ordered In0.75Ga0.25Se0.75S0.25 (#156) | optB88-vdW | me* 0.10 mₑ
CsCl-type CsI (#221) | DFT-PBE | D_calc 4.234 g/cm^3 | nearest-neighbor distance averaged over all atoms 4.045 Å | a-axis length 4.671 Å | mean Cs-site bond distance (CN = 8) 4.045 Å; vs measured: density = 4.51 g/cm³ (cubic, 298 K), a = 4.57 Å (298 K)
CuIr3Ni2 (#156) | DFT-PBE | volume per atom 13.2 Å3/atom
Sr2ZnN2 (#139), -2% biaxial strain in the (100) plane | DFT-PBEsol (remark: doubtful) | mean clamped-ion dielectric constant 6.668 | long-wavelength refractive index n∞ averaged over polarisation directions 2.582
face-centered cubic Pt, -1% biaxial strain in the (001) plane | DFT-PBEsol | electronic DOS in a window of about ±0.2 eV centered on the Fermi energy 1.867 states/eV per atom | average Fermi velocity 4.080 10⁵ m/s
In3As2Sb (#1), +0.75% biaxial strain in the (010) plane | DFT-PBEsol (remark: doubtful: it relaxed to a cell whose proportions differ from the given one's by over 8%) | volume per atom 30.6 Å3/atom
SnZnO2 (#156) | PBE+D3(BJ) (remark: without LO-TO splitting) | ω_max(Γ) 480 cm⁻¹
ordered W0.5Mo0.5Se2, nanosheet, +2% biaxial strain in its plane | DFT-PBEsol | valence band maximum below the vacuum level 5.35 eV